The (10-10) surface of hexagonal FeGe (P6/mmm) (14.3 Å film) was studied in PET-OMat-S (machine-learned potential), where its surface formation energy equals 1.5 J/m².
The (112̄0) surface plane of rhombohedral PtAgCu₃ (#160) (d_slab = 6.8 Å) was studied in AM05 (remark: doubtful: it includes the strain energy of another functional's geometry), where its surface formation energy equals 1.9 J/m².
Within HSE06@PBE, a sheet of monoclinic GaTe (C2/m) (2 layers) is found to have an electron affinity χ of 3.4 eV.
Silver at the magnesium position in trigonal MgCu₃S₂Se₂ (#156) (1 in every 4 substituted) was studied in DFT-r2SCAN, where its ΔE_sub equals 3.4 eV.
Within DFT-r2SCAN, a neutral Bi-on-Sb antisite in a sheet of Bi4Sb2Te9 (30-atom cell) is found to have an electron affinity χ of 4.3 eV.
Iodine at the tellurium position (next to 1 Hf and 2 Ta) in monoclinic HfTaTe₄ (#10) (12.5% I doping) was studied in optB88-vdW (remark: doubtful: the cells may differ in a second way, such as a distortion that only some of them made, so their differences needn't come from the stated change), where its DOS near EF (about ±0.4 eV) equals 0.458 states/eV per atom.
Within r2SCAN+rVV10, a sheet of rhombohedral GeSb₂SeTe₃ (#160) (layer count 1) is found to have a calculated electronic band gap of 0.5 eV.
Zirconium at the thorium position in tetragonal ThBiSe (#129) (1 in every 8 substituted) was studied in DFT-PBEsol, where its ΔE_sub equals 1.7 eV.
Within PET-OMAD-S (machine-learned potential), trigonal B₂NP (#156) is found to have a minimum optical phonon frequency ω_min at the Γ point (imaginary modes negative) of 266.5 cm-1.
Within DFT (LDA), the (112̄0) surface plane of hexagonal ordered MgS₀.₂₅Se₀.₇₅ (#187) (d_slab = 4.5 Å) (remark: doubtful: it includes the strain energy of another functional's geometry) is found to have a surface formation energy of 0.5 J/m².
Within DFT-PBE, B3 zinc(II) oxide is found to have a bulk modulus of 130 GPa. Measurements on ZnO (P63mc) find a bulk modulus of 143 GPa.
Carbon at the nitrogen position (site 1 of 2) in hexagonal boron nitride (#187) (12.5% C doping) was studied in PBE0, where its calculated widest band gap in the vicinity of the Fermi level equals 2.645 eV, its calculated occupied-unoccupied gap equals 2.340 eV, its M_tot per cell equals 1 μB and its largest single-site spin moment (m_max) equals 0.236 μB. When undoped BN (P-6m2) is measured, the optical gap is 6.04 eV (deep-UV cryogenic micro-photoluminescence of the exciton).
Within DFT-PBEsol, the (100) surface plane of monoclinic HfZrTi₄N₆ (#12) (d_slab = 9.2 Å) is found to have a work function Φ of 3.4 eV.
A neutral selenium vacancy defect (5-fold site) in orthorhombic La₄Se₃O₄ (#38) (33 atoms/cell) was studied in HSE06@PBE, where its calculated widest band gap in the vicinity of the Fermi level equals 1.635 eV and its calculated occupied-unoccupied gap equals 1.635 eV. Measurements on undoped La4Se3O4 (Amm2) find a band gap of 1.9 eV (powder, diffuse reflectance).
A sheet of WMoS4 (C2/m) (2 layers) was studied in HSE06@PBE, where its valence band maximum below the vacuum level equals 5.6 eV.
Within MACE-MPA-0+D3(BJ) (machine-learned potential), a neutral P vacancy (next to 3 Al and 1 In) in InAl2P3 (P3m1) (under -2.4% of biaxial strain in the (0001) plane ({111} on the underlying cubic axes), 24-atom cell, from the pure elements) is found to have an E_f of 2.6 eV.
Within DFT-PBEsol, the (11-20) surface of Ti2PtNiGe2 (R3m) (8.1 Å film) is found to have a valence band maximum below the vacuum level of 4.2 eV.
The (110) surface of CdO (F-43m) (3.5 Å film) was studied in DFT-HSE06, where its calculated minimum direct energy gap equals 2.203 eV. When bulk CdO (Fm-3m) is measured, the smallest direct gap is 2.2 eV.
The (100) surface plane of tetragonal Al₃As₂Bi (#119) (d_slab = 6.2 Å) was studied in DFT-PBEsol, where its work function Φ equals 4.6 eV.
A neutral antimony vacancy defect (site 2 of 2) in trigonal GST-147 (pure-element reservoirs, 36-atom supercell) was studied in SevenNet-0 (machine-learned potential) (remark: doubtful: it includes the strain energy of another functional's geometry), where its E_f equals 0.8 eV.
Sn substituting for In in CuAu-I ordered InGaAs2 (P-4m2) (12.5% Sn) was studied in DFT (LDA), where its calculated occupied-unoccupied gap equals 0.000 eV.
Within HSE03, LaYGeO5 (Pc) is found to have a calculated widest band gap in the vicinity of the Fermi level of 5.449 eV and a calculated occupied-unoccupied gap of 5.449 eV.
The (11-20) surface of Al2PSb (R3m) (16.6 Å film) was studied in DFT-r2SCAN, where its surface formation energy equals 0.6 J/m².
The (100) surface of WMoO4 (Cmmm) (13.9 Å film) was studied in DFT-PBEsol, where its DOS near EF (about ±0.2 eV) equals 0.396 states/eV per atom.
The (101) surface plane of tetragonal dizirconium silicide (#140) (d_slab = 10.3 Å) was studied in SevenNet-l3i5 (machine-learned potential), where its surface formation energy equals 1.7 J/m².
Within DFT-PBEsol, the neutral helium interstitial in cubic ordered In₀.₇₅Ga₀.₂₅P (#215) (pure-element reservoirs, 32-atom supercell) is found to have an E_f of 0.6 eV.
Ta substituting for Hf in HfFe2 (Fd-3m) (1 in 8) was studied in DFT-PBE (remark: doubtful: it includes the strain energy of another functional's geometry), where its ΔE_sub equals 0.5 eV.
Within DFT-PBEsol, cubic CoCuAl (#216) is found to have a DOS near EF (about ±0.2 eV) of 0.851 states/eV per atom, a Fermi-surface average of vF of 3.002 10⁵ m/s, a polycrystalline shear modulus in the Voigt-Reuss-Hill approximation of 11.28 GPa, an E_VRH of 32.94 GPa, a C11 of 151.6 GPa and a C12 of 134.0 GPa.
orthorhombic WTi₃Si₄ (#25) was studied in DFT-r2SCAN, where its lattice constant a equals 3.001 Å, its lattice parameter b equals 8.125 Å and its lattice constant c equals 4.843 Å.
Sr substituting for K (site 1 of 2) in KAuC2N2 (R-3) (1 in 6) was studied in DFT-PBE, where its ΔE_sub equals -0.4 eV.
Pt10Cd2AsP (I4/mmm) was studied in DFT-PBEsol (remark: doubtful), where its DOS near EF (about ±0.4 eV) equals 0.429 states/eV per atom.
The (100) surface of BeO (P42/mnm) (11.5 Å film) was studied in HSEsol, where its valence band maximum below the vacuum level equals 8.2 eV.